DFT results

monoclinic ordered In0.75Al0.25As (space group Pm, monoclinic) by hybrid DFT (HSE06) → computed smallest direct gap 0.870 eV
kesterite-type Cu2ZnGeTe4 by DFT-LDA (remark: doubtful: it includes the strain energy of another functional's geometry) → ΔEf -0.13 eV/atom
ZrGaGe2 (space group I4/mmm) by DFT (PBEsol) → cell volume per atom 17.4 Å^3/atom
trigonal Nb3Co2Cu (space group P-3m1, trigonal), uniaxial strain ∥ [11-20]: -1% by DFT (r2SCAN) (remark: without LO-TO splitting) → ω_max(Γ) 255 1/cm
rhombohedral Zr2VRe (space group R-3m, rhombohedral) by DFT (PBEsol) → crystallographic density Dx 9.826 g/cm³, avg. NN distance rNN 2.841 angstrom, cell length a 4.636 angstrom, unit-cell parameter c 11.43 angstrom, average nearest-neighbor distance at the 8-coordinate Re site 2.845 angstrom
hexagonal Sc2Pb (space group P63/mmc, hexagonal) by HSE12+SOC → cell volume per atom 23.2 Å^3/atom
tetragonal Lu2ZrRh (space group P4/mmm, tetragonal) by DFT (r2SCAN) → cell volume per atom 22.3 Å^3/atom
orthorhombic In2O3 (space group Pbcn, orthorhombic), ε_biax = -3% in the (010) plane by PET-OMat-S (machine-learned potential) → cell volume per atom 12.4 Å^3/atom; vs lab value: unstrained In2O3 (R-3c): volume = 12.61 Å³/atom (diffraction)